With PBEsol, we obtain for Ti2CuGa (space group P4/mmm) an electrical resistivity at 300 K of 26.0 μΩ cm. Calculations on Ta (space group Im-3m) (+0.5% biaxial strain in the (001) plane) with PBEsol yield an electrical resistivity at 300 K of 12.7 μΩ cm. Measurements on unstrained Ta (Im-3m) find a resistivity of 12.4 μΩ cm (bulk). Calculations on Na (space group P63/mmc) with r2SCAN yield an electrical resistivity at 300 K of 2.9 μΩ cm. Measurements on Na (Im-3m) find a resistivity of 4.2 μΩ cm (DC). Calculations on WNb2CN2 (space group P3m1, #156) with PBEsol (remark: doubtful) yield an electrical resistivity at 300 K of 37.5 μΩ cm. With PBEsol, we obtain for omega-Ti an electrical resistivity at 300 K of 50.8 μΩ cm. In experiments on Ti (P63/mmc), the resistivity is 43.5 μΩ cm (298 K, electrical conductivity). With PBEsol, we obtain for Zr2CN (space group P4/mmm, #123) an electrical resistivity at 300 K of 13.3 μΩ cm. Calculations on rock-salt HfN (-2.4% biaxial strain in the (110) plane) with PBEsol yield an electrical resistivity at 300 K of 10.0 μΩ cm. Measurements on unstrained HfN (cubic, Fm-3m) find a resistivity of 33 μΩ cm (298 K). Calculations on Nb2CAs MAX phase with PBEsol yield an electrical resistivity at 300 K of 17.1 μΩ cm. Measurements on it find a resistivity of 130 μΩ cm (211 MAX phase, 300 K). With PBEsol, we obtain for γ-TiAl (space group P4/mmm) an electrical resistivity at 300 K of 19.8 μΩ cm. When TiAl (phase not stated) is measured, the resistivity is 48.5 μΩ cm (fused sample). Calculations on L12 Ir3Zr (space group Pm-3m, #221) (-1.5% biaxial strain in the (001) plane) with PBEsol yield an electrical resistivity at 300 K of 8.8 μΩ cm. With PBEsol, we obtain for AlCuRu2 (space group Pmm2, #25) an electrical resistivity at 300 K of 28.1 μΩ cm. With PBEsol, we obtain for AlRh (space group P3m1, #156) an electrical resistivity at 300 K of 11.6 μΩ cm. Calculations on C15 Pt2Ca (space group Fd-3m, #227) with r2SCAN yield an electrical resistivity at 300 K of 26.2 μΩ cm. With PBEsol, we obtain for NbZr2HfN4 (space group I-4m2, #119) an electrical resistivity at 300 K of 25.7 μΩ cm. Calculations on NbTa2N3 (space group P-62m, #189) with PBEsol yield an electrical resistivity at 300 K of 13.1 μΩ cm. With PBEsol, we obtain for Li (space group Fm-3m, #225) an electrical resistivity at 300 K of 9.8 μΩ cm. In the lab, Li (bcc, Im-3m) shows a resistivity of 8.55 μΩ cm (273 K). Calculations on 211 MAX phase AlV2C with PBEsol yield an electrical resistivity at 300 K of 16.6 μΩ cm. Measurements on it find a resistivity of 26 μΩ cm (295 K). Calculations on AlB2-type TiB2 (space group P6/mmm) with PBEsol (remark: doubtful) yield an electrical resistivity at 300 K of 6.4 μΩ cm. When TiB2 (P6/mmm) is measured, the resistivity is 9 μΩ cm (C32 hexagonal). Calculations on orthorhombic MoB with PBEsol yield an electrical resistivity at 300 K of 12.5 μΩ cm. Measurements on it find a resistivity of 25 μΩ cm (β, 298 K). With PBEsol, we obtain for rutile-type IrO2 an electrical resistivity at 300 K of 8.0 μΩ cm. Experimentally, IrO2 (P42/mnm) has a resistivity of 50 μΩ cm (300 K). Calculations on B1 HfC (-1% biaxial strain in the (110) plane) with PBEsol yield an electrical resistivity at 300 K of 12.9 μΩ cm. Experimentally, unstrained HfC (Fm-3m) has a resistivity of 37 μΩ cm (295 K, handbook value). Calculations on LuH2 (space group Fm-3m, #225) (on the lattice of ScH2) with PBEsol yield an electrical resistivity at 300 K of 9.4 μΩ cm. When unstrained LuH2 (cubic fluorite, Fm-3m) is measured, the resistivity is 9.3 μΩ cm (295 K, four-probe resistivity). Calculations on CaF2-type CoSi2 with PBEsol yield an electrical resistivity at 300 K of 9.1 μΩ cm. In experiments on it, the resistivity is 15 μΩ cm (fluorite, 298 K, approximate). Calculations on rock-salt ScAs with r2SCAN yield an electrical resistivity at 300 K of 17.4 μΩ cm. Experiment gives ScAs (Fm-3m) a resistivity of 219 μΩ cm (powder, 300 K, four-lead). With r2SCAN, we obtain for Al3NiAgIr (space group P4mm, #99) an electrical resistivity at 300 K of 9.7 μΩ cm. Calculations on Ti2InC (space group P63/mmc) (-1% biaxial strain in the (0001) plane) with PBEsol yield an electrical resistivity at 300 K of 11.4 μΩ cm. In experiments on unstrained Ti2InC (P63/mmc), the resistivity is 20 μΩ cm (polycrystal, 295 K). With PBEsol, we obtain for B1 NbC an electrical resistivity at 300 K of 18.0 μΩ cm. Measurements on it find a resistivity of 34 μΩ cm (293 K). With r2SCAN, we obtain for B2 ZrRu (space group Pm-3m) an electrical resistivity at 300 K of 6.2 μΩ cm. Calculations on AlB2-type ScB2 (+1.6% biaxial strain in the (10-10) plane, other dimensions held) with r2SCAN yield an electrical resistivity at 300 K of 9.8 μΩ cm. As measured, unstrained ScB2 (P6/mmm) has a resistivity of 15 μΩ cm (295 K). With r2SCAN, we obtain for RhPtNiAl3 (space group P4mm) an electrical resistivity at 300 K of 13.0 μΩ cm. With PBEsol, we obtain for L12 ZnPt3 (space group Pm-3m, #221) an electrical resistivity at 300 K of 13.5 μΩ cm. With PBEsol, we obtain for SiTaC2 (space group R-3m, #166) an electrical resistivity at 300 K of 16.8 μΩ cm.